DFT results

| crystal | symmetry | system | theory | remark | result | expt. |
|---|---|---|---|---|---|---|
| Ca3NBi | P63/mmc | - | HSE06 | - | atomic volume 25.1 Å3/atom | Ca3NBi (Pm-3m): volume = 23.36 Å³/atom (diffraction) |
| InGa2AsNSb | P1 | - | PBEsol | doubtful: it relaxed to a cell whose proportions differ from the given one's by over 8% | formation enthalpy -0.09 eV atom⁻¹ | - |
| ordered Cs1.5K0.5Pb2O3 | R3 | - | LDA | - | harmonic mean of the directional hole effective masses 0.324 m_0; energy of mixing ΔE_mix (reference states: K2Pb2O3 and Cs2Pb2O3, both in space group I213) 11.27 meV/atom | - |
| Zr3Sn | Pm-3m | - | HISS | - | atomic volume 22.3 Å3/atom | Zr3Sn (Pm-3n): volume = 22.31 Å³/atom (diffraction) |
| tellurium dioxide | C2 | +3% (100) biaxial strain, out-of-plane dimension fixed | r²SCAN | - | static ε_r 16.5 | unstrained TeO2 (P41212): static permittivity = 23.4 (single crystal, 298 K) |
| MgZnO2 | P4/nmm | at 4.5 GPa | r²SCAN | - | cell length a 2.975 angstrom; unit-cell parameter c 8.413 angstrom; mass per unit volume 5.429 g/cm³; average distance from each atom to its closest neighbor 2.084 angstrom; min. Zn–1NN distance 2.103 angstrom; largest Zn–ligand distance in the first coordination shell 2.132 angstrom | - |
| Ta5Fe | P4/mmm | -2.4% (100) biaxial strain | r²SCAN | - | softest optical mode frequency at q = 0 (negative if unstable) 60.85 1/cm | - |
| Zr2Ge | I4/mcm | - | r²SCAN+SOC | - | formation enthalpy -0.82 eV atom⁻¹ | - |
| CoMg | Pm-3m | - | WC | - | density of states within about 0.2 eV of the Fermi energy 1.669 states/eV per atom; mean carrier speed at the Fermi energy 2.291 10⁵ m/s; spin polarisation near the Fermi level -82.95 %; maximum spin magnetic moment on a single atom 0.765 μB | - |
| Hg3BeSeTe3 | Pmm2 | - | r²SCAN-L | - | atomic volume 30.9 Å3/atom | - |
| In2Al2PAs3 | P3m1 | - | PBEsol | - | softest optical mode frequency at q = 0 (negative if unstable) 39.90 1/cm | - |
| lanthanum lutetium oxide | Pnma | - | r²SCAN | - | theoretical minimum direct band gap 4.650 eV | optical gap = 5.6 eV (at an unstated temperature, on a single crystal) |
| ordered Zn1.5Hg0.5WO4 | P1 | -1.2% uniaxial strain parallel to [001] | r²SCAN | - | atomic volume 13.9 Å3/atom | - |
| ordered AuHgScTe0.5S2.5 | P1 | - | PBEsol | - | elastic Debye temperature θ_D 140.6 K | - |
| NaRhSe2 | R3m | - | HSE06 | - | mass per unit volume 5.323 g/cm³; average distance from each atom to its closest neighbor 2.579 angstrom; cell length a 3.761 angstrom; unit-cell parameter c 21.69 angstrom; ⟨d⟩ from the Na site to its 5 NNs 2.940 angstrom | - |
| ordered Sn0.4Si0.1Ge0.5 | Cm | - | r²SCAN+SOC | - | formation enthalpy 0.06 eV atom⁻¹ | - |
| FeIr3 | I4/mmm | - | HSE06 | - | magnetic moment 0.97 μ_B/atom | - |
| InGa6P7 | Imm2 | +1.6% (001) biaxial strain | GFN1-xTB (tight binding) | - | atomic volume 23.2 Å3/atom | - |
| cesium astatide | Pm-3m | - | SCAN+rVV10 | - | atomic volume 50.3 Å3/atom | - |
| ScNiZn4 | P-6m2 | - | PBEsol | without LO-TO splitting | highest Γ-point phonon frequency 317 1/cm | - |
| B2 PdCu | Pm-3m | -1% (111) biaxial strain | MEAM (force field) | - | atomic volume 12.6 Å3/atom | unstrained PdCu (Pm-3m): volume = 13.34 Å³/atom (diffraction) |
| Co3PtMn4 | Im-3m | - | HISS | - | magnetic moment 2.76 μ_B/atom | - |
| NbOsP | F-43m | - | r²SCAN | - | electron band mass 0.28 m_0 | - |
| BaAl2 | Fd-3m | - | PBEsol | - | formation enthalpy -0.26 eV atom⁻¹ | - |